Computed values

crystal  symmetry  case  functional  remark  result  experiment
W2Mo2STe7  -  two-dimensional crystal, ε_biax = +0.75% in plane  PBE+D3(BJ)  -  avg. NN distance r_NN 2.663 Å; vertical height h between the lowest and highest atoms 10.61 Å; minimum first-shell distance around S 2.393 Å; largest S–ligand distance in the first coordination shell 2.405 Å  -
trigonal InGaPSb  P3m1  -  DFT-PBEsol  -  minimum optical phonon frequency ω_min at the Γ point (imaginary modes negative) 42.68 cm⁻¹  -
rhombohedral BiMn2SbO6  R3  FM ordering  PBEsol+U  -  magnetic moment per atom 0.80 μ_B/atom  -
rhombohedral Sc2AlGaO6  R3  under biaxial strain of +3.6% in the (0001) plane  DFT-PBE  -  a-axis length 5.351 Å; cell length c 13.32 Å; D_calc 4.263 g/cm^3; avg. NN distance r_NN 1.993 Å; minimum first-shell distance around O 1.932 Å; largest O–ligand distance in the first coordination shell 2.218 Å  -
cubic Co3CdN  Pm-3m  -  DFT-PBE  -  D_calc 8.857 g/cm^3; avg. NN distance r_NN 2.082 Å; a-axis length 3.845 Å; avg. NN distance at the Co site (2 neighbors) 1.923 Å  a = 3.842 Å (diffraction)
tetragonal Bi2ScAlO6  P4/mmm  -  MACE-MPA-0 (machine-learned potential)  -  E_form -2.16 eV/atom  -
cubic TiRu  Pm-3m  keeping the ZrRu lattice  PET-OMat-S (machine-learned potential)  -  Hill shear modulus 62.25 GPa; Hill Young's modulus E_H 151.4 GPa; single-crystal elastic constant C11 218.3 GPa; single-crystal elastic constant C12 24.18 GPa; single-crystal elastic constant C44 45.88 GPa; Poisson's ratio from the Hill-averaged bulk and shear moduli 0.216  -
KAgH2O2  Pma2  -  DFT (LDA)  -  direction-averaged hole mass m_h (harmonic mean) 1.271 m0  -
hexagonal AuAg3  P6_3/mmc  -  SevenNet-l3i5 (machine-learned potential)  doubtful: it includes the strain energy of another functional's geometry  E_form -0.01 eV/atom  -
orthorhombic HfMoSi  Pnma  under +2.25% shear between [100] and [010]  MACE-MPA-0 (machine-learned potential)  -  E_strained − E_unstrained 3.588 meV/atom; τ 3.086 GPa  -
rhombohedral LiBiO3  R-3c  -  DFT (LDA)  -  calculated bandgap 0.75 eV  LiBiO3 (Pccn): optical gap 1.7 eV (diffuse reflectance)
Hg2ClI  I4mm  +2% uniaxial strain along [110]  DFT (LDA)  -  E_strained − E_unstrained 1.387 meV/atom; uniaxial stress (+ tensile, − compressive) 0.734 GPa  -
trigonal InGa3Se2S2  P3m1  [1-100] axis strained uniaxially by +3%  MACE-MPA-0+D3(BJ) (machine-learned potential)  -  minimum optical phonon frequency ω_min at the Γ point (imaginary modes negative) 24.12 cm⁻¹  -
WMoTe4  -  sheet  SevenNet-l3i5 (machine-learned potential)  -  minimum optical phonon frequency ω_min at the Γ point (imaginary modes negative) 53.43 cm⁻¹  -
trigonal ZrWN  P3m1  -  SevenNet-0 (machine-learned potential)  -  single-crystal elastic constant C44 69.46 GPa; Poisson's ratio from the Hill-averaged bulk and shear moduli 0.349; longitudinal wave speed c_L in a polycrystal 5.087 km/s; transverse wave speed c_T in a polycrystalline solid 2.449 km/s; Debye temperature derived from elastic moduli 339.5 K  -
rock-salt SnSb  Fm-3m  -  DFT-PBEsol  -  D_calc 7.075 g/cm^3; avg. NN distance r_NN 3.044 Å; a-axis length 6.089 Å; avg. NN distance at the Sb site (6 neighbors) 3.044 Å  density 6.94 g/cm³ (B1), a = 6.13 Å (diffraction)
Hf2ZrTiO8  Pm  +0.8% uniaxial strain along [010]  PET-MAD-S 1.6 (machine-learned potential)  -  E_strained − E_unstrained 0.446 meV/atom; uniaxial stress (+ tensile, − compressive) 1.603 GPa  -
trigonal InGa3Se3S  P3m1  at p = 1.5 GPa  DFT (LDA)  -  calculated E_g (direct) 0.451 eV  -
tetragonal TiHfCN  P4/mmm  -  DFT-PBEsol  -  mean atomic volume 10.7 Å3/atom  -
cubic MoAl12  Im-3  [111] axis strained uniaxially by -3%  DFT-PBEsol  -  mean atomic volume 16.2 Å3/atom  -
L10 NiFe  P4/mmm  -  DFT-PBEsol  -  D(E) averaged from about 0.2 eV below to about 0.2 eV above E_F 0.643 states/eV per atom; average v_F 4.633 10⁵ m/s; spin polarization near the Fermi level -44.63 %; highest spin magnetic moment among all atomic sites 2.662 μ_B  Fe0.5Ni0.5 (alloy, Fm-3m): ordered moment 2.54 μB (single crystal, for Fe, 300 K, disordered, neutron scattering)
monoclinic AuGaBr4  C2/m  -  PBE+D3(BJ)  -  conduction-band effective mass 0.50 m0  -
GeO  -  two-dimensional crystal  DFT-PBEsol  -  conduction-band effective mass 0.64 m0  -
tetragonal Ru4HfTiSi4  P4/mmm  -  DFT-PBEsol  -  D(E) averaged from about 0.2 eV below to about 0.2 eV above E_F 0.514 states/eV per atom  -
half-Heusler IrMnSb  -  -  DFT-PBE  -  single-crystal elastic constant C11 175.7 GPa; single-crystal elastic constant C12 101.3 GPa; single-crystal elastic constant C44 45.21 GPa; Poisson's ratio from the Hill-averaged bulk and shear moduli 0.351; longitudinal wave speed c_L in a polycrystal 4.158 km/s; transverse wave speed c_T in a polycrystalline solid 1.994 km/s  -
antifluorite Na2S  Fm-3m  -  DFT-PBE  -  a-axis length 6.559 Å; D_calc 1.837 g/cm^3; avg. NN distance r_NN 2.840 Å; minimum first-shell distance around Na 2.840 Å; largest Na–ligand distance in the first coordination shell 2.840 Å  a = 6.53 Å (fluorite, X-ray diffraction), density 1.856 g/cm³ (C1)
monoclinic YV4Ag3O12  C2/m  -  PBE+U  -  a-axis length 10.68 Å; unit-cell parameter b 7.749 Å; cell length c 7.504 Å; lattice angle β of the conventional cell 134.5 deg  -
cubic CuCo2S4  Fd-3m  (001)-plane biaxial strain: +1.6%, cell clamped out of plane  DFT-PBEsol  -  calculated bandgap 0.00 eV  unstrained CuCo2S4 (Fd-3m): band gap 0 eV (a metal, no gap)
K2TeOF4  Cmcm  at 4.5 GPa  DFT-PBEsol  doubtful  direction-averaged hole mass m_h (harmonic mean) 6.403 m0  -
monoclinic Sr2HfSnO6  C2/m  -  optB88-vdW  doubtful  conduction-band effective mass 0.40 m0  -
CdTeMoO6  -  sheet, +1% biaxial strain in its plane  DFT-PBE  -  electron affinity 4.58 eV  -
ZrSSe  P-3m1  -  PET-OMat-S+D3(BJ) (machine-learned potential)  -  single-crystal elastic constant C44 15.47 GPa  -